First-principles data

Q: What does ωB97X give for a neutral vacant Sr site (VSr) in SrGeN2 in P21/c (32-atom cell) (remark: doubtful)?
A: The calculated largest eigenvalue gap in the neighborhood of the Fermi level is 6.473 eV.

Task: estimate the SCAN0 result for CdZnSeTe in I212121.
Answer: calculated largest eigenvalue gap in the neighborhood of the Fermi level 2.519 eV and calculated ε(lowest unoccupied) − ε(highest occupied) 2.519 eV

Q: What does DFT-PBEsol give for Mg2CdZn2O5 in I-4m2?
A: The calculated largest eigenvalue gap in the neighborhood of the Fermi level is 1.063 eV and the calculated ε(lowest unoccupied) − ε(highest occupied) is 1.063 eV.

Task: estimate the rMGGAC result for Pt at the Te position (PtTe) in InSiTe3 in P-31m (1 in 18).
Answer: calculated largest eigenvalue gap in the neighborhood of the Fermi level 1.083 eV and calculated ε(lowest unoccupied) − ε(highest occupied) 1.083 eV

Task: estimate the DFT-HSE06 result for Pb4S3Se in Cmmm.
Answer: calculated largest eigenvalue gap in the neighborhood of the Fermi level 0.780 eV and calculated ε(lowest unoccupied) − ε(highest occupied) 0.780 eV

Task: estimate the rev-vdW-DF2 result for Ag substituting for Pt in LiLaPtSn in F-43m (1 in 8).
Answer: calculated largest eigenvalue gap in the neighborhood of the Fermi level 0.495 eV and calculated ε(lowest unoccupied) − ε(highest occupied) 0.000 eV

Task: estimate the DFT-HSE06 result for InAl3PAs3 in P3m1.
Answer: calculated largest eigenvalue gap in the neighborhood of the Fermi level 1.774 eV and calculated ε(lowest unoccupied) − ε(highest occupied) 1.774 eV

Task: estimate the CAM-B3LYP result for rhombohedral bismuth selenide.
Answer: calculated largest eigenvalue gap in the neighborhood of the Fermi level 2.955 eV and calculated ε(lowest unoccupied) − ε(highest occupied) 2.955 eV
Experiment gives it a band gap of 0.29 eV.

Q: What does DFT-HSE06 give for Ge at the Ag position (GeAg) in chalcopyrite silver gallium sulfide in I-42d (1 in 8)?
A: The calculated largest eigenvalue gap in the neighborhood of the Fermi level is 1.535 eV and the calculated ε(lowest unoccupied) − ε(highest occupied) is 0.000 eV.
Experiment gives undoped AgGaS2 (chalcopyrite, I-42d) a band gap of 2.7 eV (298 K).

Q: What does DFT-r2SCAN give for Si at the As position (SiAs) in InGa5P4As2 in C222 (1 in 4)?
A: The calculated largest eigenvalue gap in the neighborhood of the Fermi level is 1.233 eV and the calculated ε(lowest unoccupied) − ε(highest occupied) is 0.000 eV.

Task: estimate the DFT-r2SCAN result for P substituting for Se (site 2 of 3) in Ba6SSe5 in C2/m (1 in 15).
Answer: calculated largest eigenvalue gap in the neighborhood of the Fermi level 1.201 eV and calculated ε(lowest unoccupied) − ε(highest occupied) 0.573 eV

Q: What does DFT-r2SCAN give for a neutral vacant Br site (VBr) in CuFeCl3Br in P1 (24-atom cell)?
A: The calculated largest eigenvalue gap in the neighborhood of the Fermi level is 0.626 eV and the calculated ε(lowest unoccupied) − ε(highest occupied) is 0.000 eV.

Task: estimate the r2SCAN+D3(BJ)-ATM result for Sn at the P position (SnP) (next to 3 Al and 1 In) in InAl7P2As6 in R3m (1 in 6).
Answer: calculated largest eigenvalue gap in the neighborhood of the Fermi level 1.367 eV and calculated ε(lowest unoccupied) − ε(highest occupied) 0.000 eV

Q: What does optB86b-vdW give for Cl at the Se position (ClSe) (next to 4 Zn) in CdZn3Se2Te2 in Pmm2 (1 in 8)?
A: The calculated largest eigenvalue gap in the neighborhood of the Fermi level is 0.543 eV and the calculated ε(lowest unoccupied) − ε(highest occupied) is 0.000 eV.

Task: estimate the LC-ωPBE result for Ir at the Ru position (IrRu) in RuTlF6 in R-3 (1 in 4) (remark: doubtful: the run may have ended in a false, metastable or unconverged electronic or spin state).
Answer: calculated largest eigenvalue gap in the neighborhood of the Fermi level 2.958 eV and calculated ε(lowest unoccupied) − ε(highest occupied) 0.000 eV

Q: What does HISS give for barium zirconate in I4/mcm?
A: The calculated largest eigenvalue gap in the neighborhood of the Fermi level is 5.513 eV and the calculated ε(lowest unoccupied) − ε(highest occupied) is 5.513 eV.
When BaZrO3 (perovskite, Pm-3m) is measured, the band gap is 5.0 eV (powder, optical spectroscopy).

Task: estimate the r2SCAN+rVV10 result for Co substituting for Fe in calcite-type FeBO3 in R-3c (1 in 8).
Answer: calculated largest eigenvalue gap in the neighborhood of the Fermi level 0.876 eV and calculated ε(lowest unoccupied) − ε(highest occupied) 0.000 eV

Q: What does DFT-HSE06 give for Al2AsSb in I-42d?
A: The calculated largest eigenvalue gap in the neighborhood of the Fermi level is 1.843 eV and the calculated ε(lowest unoccupied) − ε(highest occupied) is 1.843 eV.

Task: estimate the r2SCAN+D3(BJ)-ATM result for a neutral F vacancy in RaCdSbF in P4/nmm (32-atom cell).
Answer: calculated largest eigenvalue gap in the neighborhood of the Fermi level 0.229 eV and calculated ε(lowest unoccupied) − ε(highest occupied) 0.000 eV

Task: estimate the DFT-PBEsol result for neutral Li at an interstitial site (Li_i) in Na2PdO3 in C2/m (36-atom cell) (remark: doubtful: the cell isn't fully relaxed).
Answer: calculated largest eigenvalue gap in the neighborhood of the Fermi level 0.641 eV and calculated ε(lowest unoccupied) − ε(highest occupied) 0.230 eV

Q: What does DFT-HSE06 give for N substituting for P in InGa3P2As2 in P-4m2 (1 in 8)?
A: The calculated largest eigenvalue gap in the neighborhood of the Fermi level is 0.863 eV and the calculated ε(lowest unoccupied) − ε(highest occupied) is 0.863 eV.

Q: What does TASK give for a neutral vacant S site (VS) (next to 4 Zn) in MgZn5S3Se3 in Cm (36-atom cell)?
A: The calculated largest eigenvalue gap in the neighborhood of the Fermi level is 2.994 eV and the calculated ε(lowest unoccupied) − ε(highest occupied) is 2.994 eV.

Task: estimate the GW (G₀W₀@r2SCAN) result for half-Heusler ZrPdGe.
Answer: calculated largest eigenvalue gap in the neighborhood of the Fermi level 1.016 eV and calculated ε(lowest unoccupied) − ε(highest occupied) 1.016 eV

Task: estimate the DFT (LDA) result for a neutral O vacancy in HfZrO4 in I41/a (24-atom cell).
Answer: calculated largest eigenvalue gap in the neighborhood of the Fermi level 2.512 eV and calculated ε(lowest unoccupied) − ε(highest occupied) 0.842 eV